r2SCAN run on Zr₃CN (R3̄) finished: theoretical band gap = 0.0 eV
HSE06 run on Li₂CdSiSe₄ (I4̄), -2.4% uniaxial strain along [100] (remark: without LO-TO splitting) finished: highest zone-center phonon frequency = 421 cm⁻¹
GFN1-xTB (tight binding) run on Ga₃AlAs₃Bi (R3m) finished: volume = 27 Å³ per atom
PET-MAD-S 1.6 (machine-learned potential) run on ZrCuGa₂ (P4/mmm), at 1.5 GPa finished: volume = 16 Å³ per atom
LDA run on Pb2TeBr2 (R-3m) finished: hole mass (harmonic mean over directions) = 0.521 m_e, shear modulus (Hill average) = 12.08 GPa, Young's modulus (Hill average) = 31.14 GPa, elastic constant C11 = 49.87 GPa, elastic constant C12 = 16.13 GPa
r2SCAN run on Mo₄Rh₃Pt (Fmm2) finished: formation energy = -0.3 eV per atom
HSE06 run on LiGeN (P6₃mc) finished: theoretical band gap = 2.2 eV
r2SCAN run on ordered Si₀.₅Sn₀.₅ (R3̄m) finished: volume = 27 Å³ per atom
WC run on NbCoNiAl (F-43m) finished: net magnetic moment = 0.2 μB per atom
LDA run on zinc-blende SiGe (F-43m), +3.6% uniaxial strain along [001], other dimensions held (remark: without LO-TO splitting) finished: highest zone-center phonon frequency = 398 cm⁻¹ [experiment: Si0.5Ge0.5 (diamond-type random alloy, Fd-3m): highest zone-centre phonon = 490 cm⁻¹ (film, 300 K, Raman scattering)]
r2SCANh run on zirconium germanate (ZrGeO₄) (Cmmm), -0.75% biaxial strain in the (001) plane finished: theoretical band gap = 2.9 eV
PBEsol run on CsCuTe (P6̄m2) finished: mean electron effective mass = 0.12 electron masses
MACE-MPA-0 (machine-learned potential) run on TaW₂Ti (Imm2) (remark: without LO-TO splitting) finished: highest zone-center phonon frequency = 255 cm⁻¹
HSEsol run on NbAlCo₄ (F4̄3m) finished: theoretical band gap = 0.0 eV
HSE06 run on Cs2AgBiBr6 (Fm-3m), at 6 GPa finished: theoretical smallest direct gap = 3.213 eV [experiment: Cs2AgBiBr6 (Fm-3m): smallest direct gap = 2.5 eV (film, optical absorption)]
PET-MAD-S 1.6 (machine-learned potential) run on WRuIr₂ (Cmcm) finished: lowest optical phonon at the zone centre (negative if imaginary) = 91.92 cm⁻¹
G0W0+BSE run on tetragonal scheelite bismuth vanadate (I4₁/a) finished: binding energy of the lowest direct exciton = 0.311 eV, energy of the lowest bright exciton = 3.172 eV, refractive index at 589 nm with excitons = 2.695 [experiment: BiVO4 (phase not stated): refractive index = 2.45 (at 670 nm, mean index)]
PBEsol run on ZrAl3 (Pm-3m), at 12 GPa finished: density of states within about 0.2 eV of the Fermi level = 0.409 states/eV per atom, mean Fermi velocity = 7.791 10⁵ m/s
B3PW91 run on ordered In₀.₅Al₀.₅P₀.₅Sb₀.₅ (Pmm2), at 2 GPa finished: theoretical smallest direct gap = 1.346 eV
SOGGA run on Sn₄PbSe₅ (I4/m) finished: volume = 26 Å³ per atom
revTPSS run on CaTiPt2Ge (I-4m2) finished: density of states within about 0.2 eV of the Fermi level = 0.718 states/eV per atom
PET-OMat-S (machine-learned potential) run on Ag₂CdZrTe₄ (I4̄2m) finished: shear modulus (Hill average) = 6.52 GPa, Young's modulus (Hill average) = 18.49 GPa, elastic constant C11 = 41.95 GPa, elastic constant C12 = 37.05 GPa, elastic constant C13 = 34.14 GPa, elastic constant C33 = 45.52 GPa
vdW-DF run on Ti₄C₃O (Cmmm) finished: density of states within about 0.2 eV of the Fermi level = 0.356 states/eV per atom
optPBE-vdW run on YRu₂Ga₂C (P4/mmm) finished: density of states within about 0.2 eV of the Fermi level = 0.527 states/eV per atom